Calculated properties

Sr2ZrSnO6 in P4/mmm | HSE06@PBE | calculated energy gap 5.5 eV
alpha-PbO2-type titania | GLLB-SC | calculated energy gap 4.8 eV [experiment: TiO2 (Pbcn): optical gap 3.18 eV (nanostructure, roughly, taken as an indirect gap, at an unstated temperature, by EELS and diffuse reflectance, on a nanocrystalline powder)]
Ti6ZnAlC2 in P4/mmm | GGA-PBEsol | calculated energy gap 0.0 eV
cubic barium titanium oxide, biaxial ε_∥ = -1.5%, (110) plane | HSE | calculated energy gap 3.0 eV [experiment: unstrained BaTiO3 (Pm-3m): band gap 3.41 eV (thermal gap from high-temperature equilibrium conductivity (above 600 C), conductivity minimum vs PO2)]
HfZr4WN6 in Pm | HSE | calculated energy gap 0.0 eV
ScBiO3 in R32 | GGA-PBE | calculated energy gap 2.2 eV
ordered Hg0.5Zn0.5S in P3m1, cell parameters taken from HgZnSe2 | GGA-PBEsol (remark: doubtful: the gap is so narrow that the bands may be crossed or inverted) | calculated energy gap 0.1 eV
Ag5In3Sb4 in Pmm2, -1.6% biaxial strain in the (001) plane | revPBE | calculated energy gap 0.0 eV
ordered NbAs0.5P0.5 in Imm2, +1.5% axial strain along [001] at fixed cross-section | GGA-PBE | calculated energy gap 0.0 eV
Re3MoO12 in P4mm, cell parameters taken from W3MoO12 | GGA-PBE | calculated energy gap 0.0 eV
4H-carborundum in P6_3mc, biaxial ε_∥ = -0.5%, (10-10) plane | PBE+D3(BJ) | calculated energy gap 2.2 eV [experiment: unstrained SiC (4H, P63mc): band gap 3.2 eV (298 K)]
MgZnHf2O6 in R3 | HSE | calculated energy gap 6.3 eV
ZrGe3O8 in C222, biaxial ε_∥ = -1%, (100) plane | GLLB-SC | calculated energy gap 4.8 eV
ordered KCl0.75Br0.25 in Pmmm, biaxial ε_∥ = +2.4%, (010) plane | HSE06@PBE | calculated energy gap 6.0 eV
ordered In0.8Ga0.2P in Imm2, uniaxial strain ∥ [001]: +3% | HSE06@PBE | calculated energy gap 1.3 eV [experiment: unstrained In0.8Ga0.2P (alloy, F-43m): band gap 1.54 eV (single crystal, 300 K, direct, absorption)]
ScGaN2 in P3m1 | r²SCAN | calculated energy gap 2.6 eV
Ti2SiN4 in I-42d | GGA-PBE | calculated energy gap 1.2 eV
TiGeSi2O8 in Immm | HSE | calculated energy gap 3.4 eV
InBiSTe2, 2D form | HSEsol | calculated energy gap 1.0 eV
SiO2 (silicon dioxide) in Ima2, biaxial ε_∥ = +1%, (001) plane | HSEsol | calculated energy gap 7.4 eV [experiment: unstrained SiO2 (phase not stated): band gap 9.0 eV (indirect)]
Ta3V7Ge6 in P-62m | GGA-PBE | calculated energy gap 0.0 eV
Sn2PtS5Se in P3m1, uniaxial strain ∥ [0001]: +0.5% | HSE06@PBE | calculated energy gap 1.2 eV
BaPbSn2O6 in Pmm2 | r²SCAN | calculated energy gap 1.4 eV
AlPO4 (aluminum orthophosphate) in I-4 | GGA-PBE | calculated energy gap 5.6 eV [experiment: AlPO4 (phase not stated): optical gap 8.1 eV]